## cobalt vanadium silicide Co4V4Si7 [I4/mmm, tetragonal]
DFT (PBE) results
ΔHf: -0.56 eV/atom

## tantalum silicide TaSi [Cmmm, orthorhombic]
DFT-LDA results
volume: 15.1 Å³ per atom

## AlB2-type tantalum diboride
optB88-vdW results
density of states N(E) averaged over approximately EF ± 0.2 eV: 0.334 states/eV per atom
average Fermi velocity: 8.676 10⁵ m/s
unscreened plasma energy averaged over polarisation directions: 9.026 eV
bare in-plane plasma frequency ωp,ab: 8.918 eV
intraband plasma frequency ωp (E ∥ c): 9.238 eV
ρ0λ averaged over transport directions: 5.795 10⁻¹⁶ Ω m²

## ferrous chloride (FeCl2) [C2/m, monoclinic], on the lattice of MnCl2
r2SCAN+rVV10 results
remark: doubtful
density of states N(E) averaged over approximately EF ± 0.4 eV: 0.811 states/eV per atom

## zirconium germanate (ZrGeO4) [P4/nbm, tetragonal]
rigid-ion Morse (force field) results
Voigt–Reuss–Hill shear modulus: 94.49 GPa
E_Hill: 253.0 GPa
Hill-averaged Poisson ratio: 0.339
polycrystalline longitudinal sound velocity: 7.990 km s⁻¹
polycrystalline transverse sound velocity: 3.944 km s⁻¹
Debye temperature (elastic): 604.3 K

## Mo2SSeTe2 [P3m1, trigonal], -2% biaxial strain in the (0001) plane
PBE0 results
calculated smallest valence-to-conduction band gap at the same k-point: 1.423 eV

## titanium nitride (TiN), +0.75% biaxial strain in the (001) plane
MEAM (force field) results
volume: 9.7 Å³ per atom
expt.: unstrained TiN (Fm-3m): volume 9.51 Å³/atom (diffraction)

## cuprite cuprous oxide, +0.8% biaxial strain in the (001) plane
DFT (PBEsol) results
volume: 12.8 Å³ per atom
expt.: unstrained Cu2O (Pn-3m): volume 12.97 Å³/atom (diffraction)

## ordered NiGe0.5Si0.5 [P2_1/m, monoclinic], -1.2% uniaxial strain along [100]
DFT (PBE) results
density of states N(E) averaged over approximately EF ± 0.2 eV: 0.289 states/eV per atom

## titanium trialuminide (TiAl3) [Pm-3m, cubic], on the lattice of HfAl3
DFT (PBEsol) results
density of states N(E) averaged over approximately EF ± 0.2 eV: 0.629 states/eV per atom
Voigt–Reuss–Hill shear modulus: 55.08 GPa
E_Hill: 134.2 GPa
C11: 146.4 GPa
C12: 45.66 GPa
C44: 58.46 GPa
expt.: unstrained TiAl3 (tI8, I4/mmm): shear modulus 93 GPa (polycrystal, average of single-crystal constants); unstrained TiAl3 (I4/mmm): Young's modulus 215 GPa

## full-Heusler MnRu2Ge
PET-OMat-S (machine-learned potential) results
remark: not the ground state
minimum optical phonon frequency ω_min at the Γ point (imaginary modes negative): 188.0 1/cm

## kalsilite KAlSiO4 [P31c, trigonal], -3% biaxial strain in the (0001) plane, other dimensions held
DFT (PBEsol) results
hole eff. mass (directional harmonic avg.): 1.828 m0
energy relative to the unstrained structure: 11.94 meV atom⁻¹
mean in-plane normal stress in the tension-positive convention: -4.411 GPa